When NbHf4N5 (I4/mmm, No. 139) (-2.4% biaxial strain in the (100) plane) is calculated with revPBE (remark: doubtful), the DOS near E_F (about ±0.2 eV) is 0.329 states/eV per atom.
We ran optB88-vdW on VCo3Si4 (R3) (remark: doubtful: it includes the strain energy of another functional's geometry) and found that its formation enthalpy is -0.35 eV/atom.
We ran PBE on monoclinic HfO2 (P21/c) (-3% biaxial strain in the (010) plane) and found that its cell length a is 5.006 angstrom, its unit cell dimension b is 5.330 angstrom, its cell parameter along the c axis is 5.192 angstrom, its density ρ is 10.24 g/cm^3, its mean NN distance is 2.072 angstrom and its shortest O–X distance (X in the first shell) is 2.039 angstrom. Measurements on HfO2 (P21/c) find a = 5.117, b = 5.175, c = 5.291 Å (on the paper's own axes). Measurements on unstrained HfO2 (monoclinic, baddeleyite type, P21/c) find a density of 10.108 g/cm³ (298 K, X-ray density).
When ordered Sn0.5Ge0.5S0.5Se0.5 (Pmc21, No. 26) is calculated with rev-vdW-DF2, the formation enthalpy is -0.43 eV/atom.
We ran AM05 on ZrSn2GeO8 (Pmm2, No. 25) and found that its CBM effective mass is 0.22 m₀.
When PtNiF6 (R-3, No. 148) is calculated with PBE, the Voigt–Reuss–Hill shear modulus is 28.77 GPa, the Hill-averaged Young's modulus is 69.89 GPa, the C11 is 68.55 GPa, the C12 is 6.95 GPa, the C13 is 37.90 GPa and the C33 is 92.27 GPa.
When Ag2La2Ge3O10 (I4/mmm, No. 139) is calculated with PBE+U, the hole effective mass (harmonic mean over directions) is 1.624 m₀.
We ran PBE on TiS (P-6m2) (-1% uniaxial strain along [0001]) (remark: doubtful) and found that its DOS near E_F (about ±0.2 eV) is 0.212 states/eV per atom.
When ordered Zr0.5Ti0.5Si (Pmn21, No. 31) is calculated with PBE, the largest Si–ligand distance in the first coordination shell is 2.949 angstrom.
We ran r2SCAN on Sc3InN4 (C2/c) and found that its cell volume per atom is 11.7 Å^3/atom.
When ordered W0.5Mo0.5SeTe (P21/m, No. 11) (-1.6% biaxial strain in the (001) plane) is calculated with PBE+D3(BJ), the cell volume per atom is 22.5 Å^3/atom.
We ran PBE on rhombohedral lanthanum iron oxide (no spin) and found that its cell volume per atom is 11.4 Å^3/atom. Measurements on LaFeO3 (Pnma) find a volume of 12.11 Å³/atom (diffraction).